DFT results

* TiZrPb2O6 (Pmm2), uniaxially strained by +2% along [001], zero transverse strain: LDA theoretical direct band gap 2.305 eV
* IrRhAl2 (P4/mmm), -1% biaxial strain in the (001) plane: LDA DOS near E_F (about ±0.2 eV) 0.324 states/eV per atom, mean magnitude of the group velocity on the Fermi surface 4.217 10⁵ m/s, strain energy 2.919 meV/atom, ⟨σ_∥⟩ (tension positive) -2.820 GPa
* FeCo (Imma): r2SCAN+rVV10 magnetization M 2.29 Bohr magnetons per atom [observed: FeCo (ordered CsCl type, Pm-3m): saturation moment per atom 2.5 μB (298 K, atomically ordered, approximate value)]
* BeSnSi2P4 (I-4), at 4 GPa: PBE volume 18.6 Å3/atom
* SiC (R-3m): PBEsol lowest q = 0 optical phonon frequency ν_opt (minus sign if imaginary) 190.2 cm-1
* monoclinic WZnO4, +0.75% [100] uniaxial strain: MACE-MPA-0 (machine-learned potential) strain energy 0.270 meV/atom, uniaxial stress (tension positive) 0.996 GPa
* Ge5Si11 (Pm), -1% (001) biaxial strain: GLLB-SC theoretical direct band gap 0.793 eV
* Ta3W3C4 (P3m1): PBEsol DOS near E_F (about ±0.4 eV) 0.412 states/eV per atom
* Au3Ba2Sb3O8 (R32): WC (remark: doubtful: it includes the strain energy of another functional's geometry) formation energy from the elements -1.09 eV per atom
* NiK2O2 (I4/mmm), -1.2% (001) biaxial strain: PBEsol lattice parameter a 3.871 angstrom, c-axis lattice parameter 12.71 angstrom, mass density 2.945 g cm⁻³, average nearest-neighbor distance 2.100 angstrom, shortest K–neighbor distance in the first coordination shell 2.724 angstrom, distance from potassium to the furthest atom in its first coordination sphere 2.750 angstrom [observed: unstrained NiK2O2 (I4/mmm): a = 3.953, c = 12.853 Å]
* Hf2SrPbO6 (P4mm): SevenNet-0 (machine-learned potential) volume 14.4 Å3/atom
* AgGaSe2 (P3m1): PBEsol volume 24.9 Å3/atom [observed: AgGaSe2 (I-42d): volume 24.26 Å³/atom (diffraction)]
* GeSiO4 (I-4): rigid-ion Morse (force field) (remark: doubtful) volume 18.9 Å3/atom
* SnEuLi (P6_3mc): PBE+U lattice parameter a 9.941 angstrom, c-axis lattice parameter 7.796 angstrom
* PbCsI3 (P4/mbm), -1.5% (001) biaxial strain: vdW-DF2 strain energy 2.581 meV/atom, ⟨σ_∥⟩ (tension positive) -0.558 GPa
* NiInBa2O5 (Fmmm): r2SCAN highest spin magnetic moment among all atomic sites 1.520 Bohr magnetons